crystal, space group, case, method, remark, ionization potential (IP) [eV], measured
PbSe, -, atomically thin sheet, DFT-PBEsol, -, 4.42, -
Mg2H2O3, P-3m1, "atomically thin sheet, 2 layers", DFT (LDA), -, 3.92, -
Ge3Si(11-20) surface, R3m, "6.0 Å film, hydrogen-capped", DFT-r2SCAN, -, 4.77, -
beta-Sn3N4(0001) surface, -, 5.2 Å film, DFT-r2SCAN, -, 5.83, Sn3N4 (Fd-3m): ionisation energy = 5.9 eV (film)
PbSnSSe(11-20) surface, R3m, 4.3 Å film, DFT-PBEsol, -, 4.66, -
Bi2O2Te(101) surface, I4/mmm, 11.3 Å film, DFT-PBE, -, 3.89, -
AlOCl, Pmmn, "atomically thin sheet, 2 layers", r2SCAN+D3(BJ), -, 8.22, -
Ga3AsSb2(11-20) surface, P3m1, 8.6 Å film, DFT-PBE, -, 4.68, -
ilmenite-type MgSiO3(10-11) surface, -, 11.7 Å film, DFT-PBE, -, 5.49, -
ZrO2, -, "(001)-oriented slab, about 8 Å thick, with Se for the outermost O", DFT-PBEsol, -, 5.87, -
LiMgH3(11-20) surface, R3c, 5.0 Å film, DFT-HSE06, -, 5.87, -
PbSnSeTe(11-20) surface, R3m, 8.7 Å film, DFT-PBE, -, 4.63, -
Cs2SnI6(111) surface, Fm-3m, 6.7 Å film, DFT-PBE, -, 5.69, "Cs2SnI6 (Fm-3m): ionisation energy = 5.94 eV (powder, 300 K, UPS)"
Ga2AlSb3(11-20) surface, P3m1, 8.8 Å film, DFT-PBEsol, -, 4.58, -
Bi2AsSb3Se4Te5, -, sheet, DFT-HSE06, doubtful, 5.21, -
GaN, -, "(110) film, about 10 Å thick, with In for the outermost Ga", DFT (LDA), -, 5.07, -